DFT results

Measurements on GeTe (Fm-3m) find a density of 6.16 g/cm³ (cubic, 298 K). Measurements on GeTe (R3m) find a cohesive energy of 589 kJ/mol (heats of formation). Within r2SCAN+rVV10, cubic GeTe (Fm-3m) is found to have a density of 6.33 g/cm³ and a cohesive energy of 3.30 eV/atom.
YF2 (Fm-3m) was studied in DFT (PBE), where its largest atomic moment equals 0.22 μB, its magnetisation equals 0.23 T, its size of the spin polarisation at Fermi level equals 22 % and its lead of parallel spins over the best other order equals 43 meV per magnetic atom.
RbFeO2 (Pna21) was studied in r2SCAN meta-GGA, where its formation energy equals -1.78 eV/atom.
Within r2SCAN+rVV10, ordered Hg0.5Cd0.5Te (P-4m2) is found to have a formation energy of -0.33 eV/atom.
CsPtSn (F-43m) was studied in HSE06 hybrid DFT, where its calculated band gap equals 0.81 eV.
LiSr4B3N6 (Im-3m) was studied in G0W0 with the Bethe-Salpeter equation (from r2SCAN), where its energy of the lowest direct exciton by G0W0 and the Bethe-Salpeter equation equals 4.26 eV and its calculated binding energy of the exciton that the optical gap counts equals 0.60 eV.
Ni3TlSnS2 (R-3m) was studied in r2SCAN meta-GGA (remark: the magnetic order is undecided), where its largest atomic moment equals 0.27 μB, its magnetisation equals 0.09 T, its size of the spin polarisation at Fermi level equals 17 % and its lead of parallel spins over the best other order equals 3 meV per magnetic atom.
KMg2InS4 (I-42m) was studied in r2SCAN meta-GGA, where its volume equals 25.2 Å³/atom.
Ca4FeO5 (C2) was studied in r2SCAN+U, where its volume equals 13.0 Å³/atom.
CaLaMnO4 (P4/nmm) was studied in r2SCAN+U+rVV10, where its formation energy equals -3.03 eV/atom.
Within r2SCAN+rVV10, HgCdAsBr2 (P21/c) is found to have a net magnetic moment of 0.00 μB/atom.
As measured, AgGdS2 (P21) has a volume of 22.65 Å³/atom (diffraction). Within r2SCAN+rVV10, AgGdS2 (I41md) is found to have a volume of 22.1 Å³/atom.
Cs2K7Br9 (Amm2) was studied in r2SCAN+rVV10, where its calculated least direct gap equals 4.04 eV.
Tl3InCl6 (P-1) was studied in HSEsol, where its calculated least direct gap equals 4.17 eV, its density equals 5.39 g/cm³ and its energy above competing phases equals 34 meV/atom.
Within r2SCAN meta-GGA, CdPdF4 (I4/mcm) is found to have a volume of 13.1 Å³/atom.
Cs2PdClF3 (Amm2) was studied in HSE06 hybrid DFT, where its calculated band gap equals 3.90 eV.
Within r2SCAN meta-GGA, Tc5SiB2 (I4/mcm) is found to have a calculated band gap of 0.00 eV.
Within DD-r2SCANH, antifluorite K2S is found to have an excess of the least direct gap over the band gap by DD-r2SCANH of 0.20 eV.
Within r2SCAN meta-GGA, Na2MnO2 (Immm) is found to have a calculated least direct gap of 1.38 eV.
Within r2SCAN+rVV10, NiTe3 (R-3c) is found to have a formation energy of -0.08 eV/atom.
OsC2O2I3 (Cm) was studied in r2SCAN+D3, where its volume equals 29.0 Å³/atom.
Within r2SCAN meta-GGA, KAlF4 (P4/mmm) is found to have a calculated least direct gap of 6.52 eV.
NaGa(CO3)2 (R-3) was studied in r2SCAN meta-GGA, where its net magnetic moment equals 0.00 μB/atom.
Within r2SCAN meta-GGA, BaCuScSe3 (Cmcm) is found to have an electronic permittivity by r2SCAN of 7.71.
In experiments on FeS (P-62c), the band gap is 0.1 eV (p-type). In experiments on FeS (troilite, P-62c), the density is 4.7 g/cm³. FeS (P321) was studied in HSE06 hybrid DFT, where its calculated least direct gap equals 2.62 eV and its density equals 4.51 g/cm³.
LiMgAlH6 (P2) was studied in r2SCAN meta-GGA, where its density equals 1.32 g/cm³ and its cohesive energy equals 2.57 eV/atom.
Within r2SCAN meta-GGA, Na3Fe2S4 (C2/c) is found to have a largest atomic moment of 3.38 μB, a magnetisation of 0.00 T and a lead of parallel spins over the best other order of -203 meV per magnetic atom.
SrRe2N4 (Cmm2) was studied in HSE06 hybrid DFT, where its calculated band gap equals 0.81 eV.
Na2TeO4 (Pbcn) was studied in HSE06 hybrid DFT, where its calculated band gap equals 3.89 eV.
KSnAs (P63mc) was studied in r2SCAN+rVV10, where its formation energy equals -0.50 eV/atom.
Within r2SCAN meta-GGA, VMoO5 (P4/n) (bands: r2scan) is found to have a width of the frontier d band of 1.08 eV, a strongest hopping in the frontier d bands of 0.122 eV, a dimensions in which the strong hoppings join the ions of 2 and a spread of the frontier d orbitals' levels of 0.00 eV.
Within r2SCAN meta-GGA, ZrFe5Pt4 (P4/m) is found to have a formation energy of -0.42 eV/atom.